DFT results

Compound, Space group, Case, Functional, Remark, Result, expt.
In2Pt, Fm-3m, "substitutional Pd on the Pt site, 1-in-8 replacement", r²SCAN, -, electronic density of states near the Fermi level (within about 0.4 eV) 0.397 states/eV per atom, -
rock-salt indium mononitride(001) surface, -, 4.7 Å thick film, optB88-vdW, -, calculated bandgap energy 0.00 eV, "bulk InN (wurtzite, P63mc): band gap = 0.69 eV (298 K)"
AsGaIn2P2(100) surface, Imm2, 8.2 Å thick film, PBE0@PBE, -, ionization potential 5.84 eV, -
ZrBe5, R32, -, GGA-PBEsol, doubtful: it includes the strain energy of another functional's geometry, enthalpy of mixing ΔH_mix with respect to pure P63/mmc beryllium and P63/mmc zirconium 347.8 meV/atom, -
monoclinic Li2ZrO3, C2/c, -, HSE06@PBE, -, calculated bandgap energy 5.84 eV, "smallest direct gap = 5.5 eV (powder, UV-vis diffuse reflectance)"
lead monosulfide(11-20) surface, P63mc, 4.1 Å thick film, PET-OMat-S (machine-learned potential), -, surface formation energy 0.19 J m-2, -
In2NP, P3m1, "(11-20) surface, 3.8 Å film", GGA-PBEsol, -, E_vac − E_CBM 3.81 eV, -
PdTaNbS6, Cm, "neutral S vacancy (site 1 of 6), 27-atom cell, from the pure elements", r2SCAN+D3(BJ), -, energy of formation 2.81 eV, -
Sc2In2AlN5, Imm2, "(010) surface, 9.2 Å film", AM05, -, E_vac − E_CBM 3.02 eV, -
GeSiN2O, P21, "(100) surface, 4.8 Å film", GGA-PBE, -, surface formation energy 1.55 J m-2, -
wurtzite InSb, P63mc, "(11-20) surface, 7.0 Å film", PET-OMat-S (machine-learned potential), -, surface formation energy 0.33 J m-2, -
WSTe, P63mc, "sheet, 3 layers", PBE+D3(BJ), doubtful, WF 3.08 eV, -
AlGaIn2N4, Pm, -, LAK, -, calculated bandgap energy 1.49 eV, -
lithium metagallate(100) surface, Pna21, 5.4 Å thick film, DFT-LDA, doubtful: it includes the strain energy of another functional's geometry, surface formation energy 1.37 J m-2, -
hcp elemental lead(0001) surface, P63/mmc, 17.5 Å thick film, GGA-PBE, -, surface formation energy 0.25 J m-2, Pb (Fm-3m): mean surface energy = 0.56 J/m² (generally measured just below the melting point)
fcc lanthanum metal(001) surface, -, 5.1 Å thick film, GGA-PBEsol, -, calculated bandgap energy 0.00 eV, "bulk La (fcc, Fm-3m): band gap = 0 eV (a metal, no gap)"